First-principles data

With vdW-DF2, we obtain for Hf2SnSSe5 in P3m1 a bulk modulus of 28 GPa.
Calculations on K2MgSnTe4 in I-42m with PET-OMAD-S (machine-learned potential) yield a bulk modulus of 21 GPa.
With N12, we obtain for tetragonal BaFNaTe in #129 a bulk modulus of 33 GPa.
Calculations on InAlTe3 in P21/m with SOGGA yield a bulk modulus of 16 GPa.
With GGA-PBEsol, we obtain for orthorhombic CGe3Si6Sn2 in #42 a bulk modulus of 75 GPa.
Calculations on monoclinic Ag3C3N3S2Te in #8 with PET-MAD-S 1.6 (machine-learned potential) yield a bulk modulus of 24 GPa.
Calculations on trigonal Be7MgS5Se3 in #156 with GGA-PBEsol yield a bulk modulus of 83 GPa.
With MACE-MPA-0 (machine-learned potential), we obtain for Nb3RuCN2 in Immm a bulk modulus of 270 GPa.
Calculations on rhombohedral As6Ba2Ca3Sr in #155 with BEEF-vdW yield a bulk modulus of 38 GPa.
Calculations on orthorhombic Cs3NbO2S2 in #44 with PET-OMat-S (machine-learned potential) yield a bulk modulus of 11 GPa.
Calculations on tetragonal Al5Ti2Zr in #139 with r²SCAN yield a bulk modulus of 116 GPa.
Calculations on tetragonal Ag2AuIn in #123 with N12 yield a bulk modulus of 92 GPa.
With HSE, we obtain for cubic AuGaHf in #216 a bulk modulus of 136 GPa.
Calculations on SrAl2SnO6 in R-3 with MACE-MPA-0+D3(BJ) (machine-learned potential) yield a bulk modulus of 115 GPa.
With r²SCAN, we obtain for CaAgSbO4 in I-4 a bulk modulus of 34 GPa.
With GGA-PBEsol, we obtain for trigonal Cu3Hg2Pt in #164 a bulk modulus of 152 GPa.
With GGA-PBEsol, we obtain for monoclinic Ac3LuO4Se2 in #8 a bulk modulus of 92 GPa.
Calculations on HfV2N in P4/nmm with GGA-PBEsol yield a bulk modulus of 228 GPa.
Calculations on tetragonal C2Hf3N2Ta in #123 with GGA-PBEsol yield a bulk modulus of 288 GPa.
Calculations on rhombohedral KN3 (potassium azide) in #166 with GGA-PBEsol yield a bulk modulus of 19 GPa. In experiments on KN3 (I4/mcm), the bulk modulus is 18.6 GPa (powder, X-ray equation of state).
Calculations on orthorhombic ScSn2Y in #38 with GGA-PBEsol yield a bulk modulus of 74 GPa.
Calculations on tetragonal CdNa2O4Pb in #121 with GGA-PBEsol yield a bulk modulus of 62 GPa.
Calculations on trigonal CaMg2Sb2 in #164 (at 6 GPa) with PET-OMAD-S (machine-learned potential) yield a bulk modulus of 64 GPa.
Calculations on triclinic BeCu2GeSe3Te in #1 with GGA-PBEsol yield a bulk modulus of 69 GPa.